Computed values

compound  symmetry  system  method  remark  result  measured
silver scandium sulfide (AgScS2)  P3m1  -  DD-RSH-CAM  -  calculated minimum direct band gap 3.368 eV  -
cubic spinel Ga2ZnO4  -  -1% uniaxial strain parallel to [111]  LC-ωPBE  -  calculated minimum direct band gap 10.10 eV  -
strontium thorium lithium sulfide (Sr2ThLi2S5)  C2/m  -  r²SCAN+SOC  -  mean atomic volume 23 Å³ per atom  -
vacancy-ordered double perovskite ZrCs2Br6  -  -  rev-vdW-DF2  -  calculated energy band gap 2.7 eV  ZrCs2Br6 (Fm-3m): optical gap 3.76 eV (nanostructure, UV-visible absorption onset)
Hf-Ir compound HfIr3  Pm-3m  -  HSE  -  wavenumber of the lowest-lying optical phonon at the Brillouin zone centre (negative if imaginary) 140.7 1/cm  -
Rh-Pt-Ni-Al compound Rh2PtNiAl4  R-3m  sheared by +3% between the [1-100] and [0001] axes  PBEsol+DMFT  -  calculated energy band gap 0.0 eV  -
CdCaH2O2F2  Pm  -  GGA-PBEsol  -  calculated energy band gap 3.1 eV  -
SiO2  Cc  -0.8% isotropic strain within the (010) plane  GGA-PBEsol  -  wavenumber of the lowest-lying optical phonon at the Brillouin zone centre (negative if imaginary) 40.83 1/cm; direction-averaged optical dielectric constant 2.241; static refractive index n(0) averaged over directions 1.497  unstrained SiO2 (amorphous): electronic permittivity 2.25; unstrained SiO2 (tridymite, Cc): refractive index 1.47 (at 589 nm, average over directions)
Ca3GaO  Pm-3m  +0.8% biaxial strain in the (001) plane  r²SCAN  -  longest Ga bond length in the first coordination shell 3.403 Å  -
SeO2  Aea2  -  HISS+SOC  -  calculated minimum direct band gap 4.115 eV  -
SiGe3S4  Cm  -  r²SCAN+D3(BJ)  -  E_form -0.4 eV atom⁻¹  -
Be7MgS5Se3  P3m1  -  optB86b-vdW  -  calculated minimum direct band gap 3.470 eV  -
Re-Al-Pb compound ReAlPb  P4/nmm  -  GGA-PBEsol  -  E_form 0.2 eV atom⁻¹  -
CaRb2Cl2Br2  I4/mmm  -  GGA-PBEsol  -  incompressibility 19 GPa  -
MgZr2Rh  P4mm  +0.5% uniaxial strain along [110]  GGA-PBEsol  -  electronic density of states near the Fermi level (within about 0.2 eV) 0.493 states/eV per atom; average Fermi velocity 4.031 10⁵ m/s; elastic strain energy 0.185 meV atom⁻¹; uniaxial stress (tension positive) 0.638 GPa  -
titanium niobium vanadium nitride (TiNb2VN4)  Pmm2  -  mBEEF  -  electronic density of states near the Fermi level (within about 0.2 eV) 0.418 states/eV per atom  -
tantalum palladium germanide (TaPdGe)  P-62m  -  LDA  -  E_form -0.4 eV atom⁻¹  -
Ta-Ti-W-Mo compound TaTiWMo  P4mm  -  HSE  -  electronic density of states near the Fermi level (within about 0.2 eV) 1.040 states/eV per atom; average Fermi velocity 5.444 10⁵ m/s  -
sodium barium antimonide (Na4BaSb2)  R-3m  at the lattice parameters of Na4BaAs2  HSE  -  wavenumber of the lowest-lying optical phonon at the Brillouin zone centre (negative if imaginary) 49.34 1/cm  -
kagome FeGe  -  -3.6% [1-100] uniaxial strain, lateral dimensions fixed  r²SCAN+rVV10  -  net magnetic moment μ 1.0 Bohr magnetons per atom  unstrained FeGe (cubic B20, P213): saturation moment per atom 0.5 μB
Zr-Pt-Pd-Zn compound ZrPtPdZn  F-43m  -  rMS-RPBEl  -  mean atomic volume 16 Å³ per atom  -
Al2SbBi  I-42d  -  r²SCAN+rVV10  -  mean atomic volume 30 Å³ per atom  -
sodium yttrium indium oxide (Na2YInO4)  P2/m  -  HSE  without LO-TO splitting  highest-frequency Γ mode without LO–TO splitting 531 1/cm  -
copper indium boride (Cu2In2B)  Immm  -  r²SCAN  -  E_form 0.4 eV atom⁻¹  -
zirconium titanium lead sulfide (ZrTiPbS2)  Cmcm  -  SevenNet-l3i5 (machine-learned potential)  -  mean atomic volume 20 Å³ per atom  -
Rh-Cu-Al compound Rh2CuAl3  P4/mmm  -  LAK  -  calculated energy band gap 0.0 eV  -
Lu-Cu-Au compound Lu10CuAu  I4/mmm  -  GGA-PBEsol  -  E_form -0.1 eV atom⁻¹  -
Sc-Ti-Ru compound ScTiRu  P-62m  -  r²SCAN  -  electronic density of states near the Fermi level (within about 0.2 eV) 1.117 states/eV per atom  -
H2Hg2O3  P-3m1  -  r²SCAN+D3(BJ)  -  mean atomic volume 12 Å³ per atom  -
manganese aluminum silicide (MnAl2Si)  P63/mmc  -  HSE  -  mean atomic volume 13 Å³ per atom  -
W-Ni compound WNi2  P6/mmm  -  HISS  without LO-TO splitting  highest-frequency Γ mode without LO–TO splitting 334 1/cm  -
cadmium molybdenum nitride (CdMoN2)  P63mc  at the lattice parameters of ZnMoN2  r²SCAN  -  wavenumber of the lowest-lying optical phonon at the Brillouin zone centre (negative if imaginary) -64.21 1/cm  -